DFT results

orthorhombic CaGeO3 (Cmcm) (put: donor, on: cation, density: 20, kelvin: 300, level: hse06-edges) was studied in py-sc-fermi, on r²SCAN's energies with HSE06's band edges, where its log10 of the free electron concentration in cm⁻³ at 300 K equals 7.8 and its depth of the electron chemical potential below the bottom of the conduction band at 300 K equals 0.66 eV. α-AgSbS2 (C2/c) was studied in r²SCAN+rVV10, where its electron DOS mass equals 1.34 mₑ, its hole DOS mass equals 2.31 mₑ, its smallest splitting between the lowest and next conduction bands near the conduction band minimum equals 0.06 eV, its m*e along the lightest axis equals 0.44 mₑ, its m*e along the heaviest axis equals 3.23 mₑ and its energy of the lowest opposite-spin conduction state above the conduction band minimum equals 0.00 eV. Ca3WO6 (P21/c) was studied in r²SCAN+rVV10, where its calculated bandgap energy equals 3.63 eV. Experimentally, Ca3WO6 (P21/c) has a band gap of 3.6 eV (powder, diffuse reflectance). tetragonal ordered Cd0.2Zn0.8Te (I-4) was studied in derived from HSE06, and from the study of doping limits (r²SCAN+rVV10, against HSE06's band edges), where its energy span from the hole-doping limit to the electron-doping limit equals 2.31 eV. Within G₀W₀@r²SCAN (with r²SCAN's spin-orbit coupling added), orthorhombic SnMgAsP (I2_12_12_1) is found to have a calculated direct QP gap (G₀W₀+SOC) of 1.85 eV and a calculated G0W0+SOC direct–fundamental gap difference of 0.00 eV. A (0001) slab of tellurobismuthite (Bi2Te3) was studied in HSE06, as a correction to r²SCAN+rVV10, where its IP (HSE06) equals 5.29 eV and its electron affinity (EA) from the HSE06 hybrid functional equals 4.44 eV. Measurements on Bi2Te3 (R-3m) find an ionisation energy of 5.3 eV (photoemission threshold) and an electron affinity of 5.2 eV. trigonal Mg2SrSb2 (P-3m1) (temperature: 300) was studied in DFT-r2SCAN, where its κph ∥ c (300 K, BTE, r2SCAN) equals 7.05 W m-1 K-1. tetragonal Mo5W4(110) (I4/mmm) was studied in the study of adsorption in HSE06+D4 (starting from r²SCAN's structures), where its E_ads(N) from HSE06+D4 equals -2.41 eV, its E_ads(O) from HSE06+D4 equals -1.83 eV and its E_ads(N) − E_ads(O) (HSE06+D4) equals -0.574 eV. Sr-åkermanite (MgSr2Si2O7) was studied in DFT-r2SCAN, where its αV/3 at 300 K (r2SCAN, full QHA) equals 9.4 ppm/K and its proportion of the positive part of the thermal expansion coefficient α at 300 K cancelled by phonons with Grüneisen parameter γ < 0, from the r2SCAN functional equals 0.00 %. Within DFT-r2SCAN, CaCu5-type Cu5Y (P6/mmm) is found to have an average vacancy-set energy of 1.24 eV. rocksaline MoMgN2 was studied in r²SCANh, where its calculated min. direct gap equals 2.35 eV, its calculated band-gap energy (incl. SOC) equals 1.28 eV, its mass per unit volume equals 6.44 g/cm^3 and its E_hull (compound itself excluded from the hull) equals -228 meV atom⁻¹. Within r²SCAN+rVV10, rhombohedral Gd2SBr2 (R-3m) is found to have a modulus of elasticity in shear of 16 GPa and an E of 41 GPa. Within NEVPT2, tetragonal AlZn2CuS4 (I-42m) is found to have a ligand-field excitation energy to the ⁴T_1(F) state of cobalt(II) of 0.879 eV and a Co²⁺ ⁴A_2 → ⁴T_1(P) transition energy of 2.38 eV. cubic YLi3N2(111) (Ia-3) was studied in DFT-r2SCAN, where its surface energy σ equals 1.04 J m⁻². Within r²SCANh, monoclinic Co7CdB16O32 (C2) is found to have a formation energy from the elements of -2.26 eV atom⁻¹. Within the study of adsorption in HSE06 (starting from r²SCAN's structures), monoclinic Ni3ScSi2(11-3) (C2/m) is found to have a hybrid-DFT (HSE06) adsorption energy for *H of -0.80 eV, a CH3 adsorption energy (HSE06) of 0.20 eV and a HSE06 adsorption energy difference E_ads(H) − E_ads(CH3) of -1.00 eV. triclinic ZnAg2SiTeS3 (P1) was studied in r²SCAN+rVV10, where its modulus of elasticity in shear equals 18 GPa and its E equals 48 GPa. Within r²SCAN+rVV10, triclinic Sc2Ge2O7 (P-1) (non-spin-polarized) is found to have a volume of 12.3 Å³/atom. Within the study of adsorption in HSE06 (starting from r²SCAN+rVV10's structures), monoclinic Hg2CaTe3(010) (Cc) is found to have a hybrid-DFT (HSE06) adsorption energy for *S of 0.24 eV. Within RPBE, the (001) surface of Ca5Pd2Sb (I4/mcm) (remark: on the Sb side of (001), S next to Ca, H to Ca and Sb) is found to have a DFT-RPBE H2S dissociation barrier relative to the adsorbed molecule of 0.20 eV, a RPBE transition-state energy for H2S dissociation of -0.166 eV and an E_ads(dissociated H2S, adjacent fragments, RPBE) of -0.55 eV. MnW17Se36 (Amm2) was studied in r²SCAN+rVV10, where its bulk elastic modulus equals 51 GPa. rhombohedral YCa (R-3m) was studied in r²SCAN+rVV10 (remark: the magnetic order is undecided), where its maximum local moment m_max equals 0.35 μB, its μ_0M_s equals 0.10 T, its magnitude of the spin polarisation of the Fermi-level density of states equals 8 % and its E(lowest non-FM order) − E(FM) equals 0.0 meV per magnetic atom. Within DFT-r2SCAN, orthorhombic Ga4Pt4Tb3 (Immm) is found to have a modulus of elasticity in shear of 31 GPa and an E of 87 GPa. rhombohedral Zn4Cd12Se15S (R3m) was studied in r²SCAN+rVV10, where its modulus of elasticity in shear equals 17 GPa and its E equals 47 GPa.